First-principles data

1. vacancy-ordered double perovskite Rb2SnCl6 (Fm-3m), at 1 GPa: HSE06@PBE calculated bandgap energy 3.78 eV; vs experiment: Rb2SnCl6 (Fm-3m) at ambient pressure: optical gap 4.42 eV (powder, diffuse reflectance)
2. GeC (R-3m), -1.2% biaxial strain in the (0001) plane: HSE06@PBE calculated bandgap energy 0.97 eV
3. antifluorite dirubidium telluride (Fm-3m): GGA-PBEsol calculated bandgap energy 1.91 eV; vs experiment: Rb2Te (phase not stated): band gap 3.3 eV
4. perovskite caesium cadmium fluoride, (001) biaxial strain, ε = -1%: LDA calculated bandgap energy 2.98 eV